Simulation summary

Compound & Symmetry & System & Functional & Remark & Theoretical E_gap [eV] & expt. \\
\hline
AgHfTa & P4/nmm, no. 129 & (110) face, thickness t = 14.4 Å & HSE06 & - & 0.00 & - \\
Ge3Ni2Sc & I4/mmm, no. 139 & - & HSE06 & - & 0.00 & - \\
Cd2Rb2SSe2 & C2/m, no. 12 & (110) face, thickness t = 12.2 Å & AM05 & - & 1.85 & - \\
In3Pd2Sc3 & P-62m, no. 189 & - & HISS & - & 0.00 & - \\
Co5Fe6Ni & P-3m1, no. 164 & - & LDA & - & 0.00 & - \\
Ru2Pt3 & R-3m & (10-11) surface, 4.7 Å film & HSEsol & - & 0.00 & - \\
L12 Ni3Pt & Pm-3m, no. 221 & (311) face, thickness t = 4.3 Å & HSE06 & - & 0.00 & - \\
MgPd4Sn2 & R-3m, no. 166 & (0001) face, thickness t = 7.2 Å & PBEsol & - & 0.00 & - \\
PtPdCu2 & - & (110) film, about 8 Å thick, with Mg for the outermost Cu & r2SCAN & - & 0.00 & - \\
AsNi2 & Fm-3m, no. 225 & (111) face, thickness t = 9.3 Å & LDA & - & 0.00 & - \\
Pd4PtTa2 & C2/m, no. 12 & (100) face, thickness t = 8.9 Å & HSEsol+SOC & - & 0.00 & - \\
Ba3RuN3 & P63/m & - & HSE06 & - & 0.00 & - \\
IrTe6V2 & C2/m, no. 12 & (110) face, thickness t = 7.7 Å & r2SCAN & - & 0.00 & - \\
Hf11TiN16 & Pm & - & HISS+SOC & - & 2.38 & - \\
MgCdZn2O4 & I-4m2 & (100) surface, 11.1 Å film & HSE06 & - & 2.02 & - \\
BiO3Sb & P21, no. 4 & - & evGW@r2SCAN & - & 3.24 & - \\
NbO4V & C2/m, no. 12 & (110) face, thickness t = 3.7 Å & HSE06 & - & 2.73 & - \\
Ge2MoV2 & P4/mbm, no. 127 & - & HSE06 & - & 0.00 & - \\
CuInSn & P4/nmm & - & LDA & - & 0.00 & - \\
N4Ta2TiW & P3m1, no. 156 & - & HSE06 & - & 0.00 & - \\
Ag2Sn & I4/mmm, no. 139 & (100) face, thickness t = 5.5 Å & PBEsol & - & 0.00 & - \\
CuFeO3SSr2 & P4/nmm, no. 129 & (100) face, thickness t = 5.8 Å & PBEsol+DMFT & - & 1.16 & - \\
Cl4Cs2I2Ta & I4/mmm, no. 139 & - & r2SCAN+SOC & doubtful: a missing or small moment may come from starting with too little spin, or none & 0.00 & - \\
Ti5WZn2 & I4/mmm & (100) surface, 11.3 Å film & HSE06 & - & 0.00 & - \\
MgPb2Se5Sn2 & Imm2, no. 44 & (010) face, thickness t = 12.0 Å & HSE06 & - & 1.14 & - \\
scheelite-type GeO4U & - & (001) face, thickness t = 5.5 Å & PBEsol+SOC & doubtful: so small a gap may close between the k-points & 0.03 & - \\
AgInPtSc & F-43m, no. 216 & (110) face, thickness t = 9.3 Å & r2SCAN+SOC & - & 0.00 & - \\
Sc6Zn5Sn & Cmmm & (010) surface, 7.1 Å film & HSEsol & - & 0.00 & - \\
BeHgS2 & R3m, no. 160 & (11-20) face, thickness t = 9.3 Å & r2SCAN+D4 & - & 1.78 & - \\
ordered GaP0.4Sb0.6 & Imm2, no. 44 & - & r2SCAN-L & - & 0.33 & GaP0.4Sb0.6 (alloy, zinc blende, F-43m): band gap = 1.04 eV (film, 300 K, spectroscopic ellipsometry) \\
GeTaY & P4/nmm, no. 129 & (100) face, thickness t = 4.0 Å & HSE06 & - & 0.00 & - \\
ordered Si0.25Ge0.75 & I-42d, no. 122 & - & HSE06 & - & 1.08 & - \\